DFT results

Nb4Al (Fmmm); PET-OMAD-S (machine-learned potential); volume: 17 Å3/atom
HfFe5 (No. 216); DFT (LDA); volume: 12 Å3/atom
SbOBr (P4/nmm), +4.5% biaxial strain in the (001) plane; PET-OMAD-S+D3(BJ) (machine-learned potential) (remark: doubtful: it relaxed to a cell whose proportions differ from the given one's by over 8%); volume: 19 Å3/atom
TiAl2 (I41/amd), -1.5% biaxial strain in the (001) plane; DFT-r2SCAN; volume: 15 Å3/atom; vs measured: unstrained TiAl2 (Cmmm): volume = 16.09 Å³/atom (diffraction)
C4H10Cl2N6O4Zn (No. 14), at a pressure of 2 GPa; BEEF-vdW; volume: 10 Å3/atom; vs measured: C4H10Cl2N6O4Zn (P21/c) at ambient pressure: volume = 10.23 Å³/atom (diffraction)
AgCu2Cl4 (No. 111), at a pressure of 1 GPa; PET-MAD-S 1.6 (machine-learned potential); volume: 23 Å3/atom
Mo3Co3Ru2 (Pmm2); DFT-HSE06 (remark: doubtful); volume: 14 Å3/atom
Mg3Pt2Sn2 (No. 166); optPBE-vdW; volume: 20 Å3/atom
Nb3CrC3 (No. 160); DFT-r2SCAN; volume: 12 Å3/atom
Y3Zn2In3 (P-62m); DFT-HSE06 (remark: doubtful: it relaxed to a cell whose proportions differ from the given one's by over 8%); volume: 24 Å3/atom
Sr2CuGe (R3m); DFT-r2SCAN; volume: 33 Å3/atom
Cu4Cd2Ge2SeSTe6 (No. 8), (001) biaxial strain, ε = +3%; N12; volume: 27 Å3/atom
WMo2TaSe8 (No. 156); rVV10; volume: 22 Å3/atom
Hf3Ta2WN6 (P3m1), +1.5% uniaxial strain along [11-20]; PET-MAD-S 1.6 (machine-learned potential); volume: 11 Å3/atom
Hf3Pd2Al3 (No. 189); HSE12s; volume: 18 Å3/atom
Rb2KAg3Sb2 (R-3m), +1% biaxial strain in the (10-10) plane; DFT-PBEsol; volume: 32 Å3/atom